Formula, Space group, measured, Theory, Remark, Atomic volume [Å3/atom]
C, Fd3̄m, "volume = 5.67 Å³/atom (303 K, diffraction)", PET-OMat-S+D3(BJ) (machine-learned potential), -, 5.6
Ba₆SiGeO₁₀, I4̄2m, -, DFT-PBEsol, -, 16.5
ScBi₂FeO₆, R3, -, r2SCAN+rVV10, not the ground state, 12.9
Ge₂BiSbTe₄Se, Cm, -, DFT-PBE, -, 32.3
Cd2Bi2O4BrCl, Pm, -, PBE+D3, -, 20.5
LiRh2As, Fm-3m, -, SevenNet-0 (machine-learned potential), -, 13.1
YCBr, C2/m, -, vdW-DF-cx, -, 21.2
K₅NaAu₂O₂, I4/mmm, -, DFT-PBEsol, -, 26.4